compound	space group	method	theoretical bandgap [eV]	observed
CaGa₂Br₅Cl	P2₁2₁2₁, #19	r2SCAN	3.94	-
LiTlSe	Pnma, #62	HSE06	1.67	-
Tl₂CuNbSe₄	C2, #5	HSE06	1.89	-
NaSi3BO8	P-1	HSE06	7.17	-
Cu2ZrCl6	P-3	DD-RSH-CAM with spin-orbit coupling	4.47	-
SrMgS₄	I422, #97	HSE06+D3	1.87	-
Na₃TaTe₄	I4̄3m, #217	r2SCAN+rVV10	1.04	-
LaTi₂O₅F	Pnma, #62	HSE06	4.46	-
YbNiGa₄	Cmcm, #63	r2SCAN	0.00	-
Li3YBi2	Pmn21	r2SCAN+rVV10	0.75	-
TlPaOCl4	C2/m	DD-RSH-CAM with spin-orbit coupling	5.53	-
BaZrTe3	Pnma	r2SCAN	0.42	-
IrTe	R-3m	r2SCAN	0.00	-
Sr₃SiO	R3̄c, #167	DD-RSH-CAM with spin-orbit coupling	0.54	Sr3SiO (Pnma): band gap = 0.84 eV (powder, diffuse reflectance)
Li3MgZn2Sb3	Imm2	HSE06	1.48	-
CsYS₂	R3̄m, #166	r2SCAN	2.54	-